Q: What does r²SCAN give for Pb2O(TeO3) (C2/m)?
A: The volume is 19.9 Å3/atom.

Task: estimate the PBEsol result for tetragonal MoCaBa2O6 (I4/m, tetragonal).
Answer: volume 14.4 Å3/atom
When MoCaBa2O6 (Fm-3m) is measured, the volume is 14.71 Å³/atom (diffraction).

Task: estimate the PBE result for YRu2 (P63/mmc).
Answer: volume 17.9 Å3/atom

Task: estimate the r²SCAN result for tetragonal Cd4Pt (I4/m, tetragonal).
Answer: volume 18.9 Å3/atom

Task: estimate the r²SCAN result for Sr5Cr3Os3O17 (Cm).
Answer: volume 12.5 Å3/atom

Task: estimate the r²SCAN result for tetragonal Tl3Zr5 (I4/mcm, tetragonal).
Answer: volume 23.0 Å3/atom

Task: estimate the r²SCAN+rVV10 result for orthorhombic Mg2Rb2AsP (Amm2, orthorhombic).
Answer: volume 28.5 Å3/atom

Q: What does PBE give for orthorhombic AuBiLa4O4 (Cmmm, orthorhombic)?
A: The volume is 22.7 Å3/atom.

Q: What does r²SCAN give for tetragonal In2MgLiP3 (I-4m2, tetragonal)?
A: The volume is 22.4 Å3/atom.

Task: estimate the r²SCAN result for tetragonal AlCoNi2 (P4/mmm, tetragonal).
Answer: volume 11.2 Å3/atom

Q: What does r²SCAN give for orthorhombic Sn2Sr5As6 (Pbam, orthorhombic)?
A: The volume is 29.2 Å3/atom.
As measured, it has a volume of 28.80 Å³/atom (150 K, diffraction).

Task: estimate the HSE06 result for orthorhombic calcium metagermanate (Cmcm, orthorhombic).
Answer: volume 14.4 Å3/atom
Measurements on CaGeO3 (Pnma) find a volume of 10.32 Å³/atom (diffraction).

Q: What does r²SCAN give for Ba3Sc4F18 (R3) (no spin)?
A: The volume is 14.8 Å3/atom.

Task: estimate the r²SCAN+D4 result for rhombohedral PtGeI6 (R-3, rhombohedral).
Answer: volume 39.5 Å3/atom

Task: estimate the r²SCAN+rVV10 result for hexagonal VRbI3 (P63/mmc, hexagonal).
Answer: volume 36.9 Å3/atom
In the lab, VRbI3 (P63cm) shows a volume of 37.76 Å³/atom (diffraction).

Task: estimate the r²SCAN result for trigonal CuOsCoTi3 (P3m1, trigonal).
Answer: volume 14.2 Å3/atom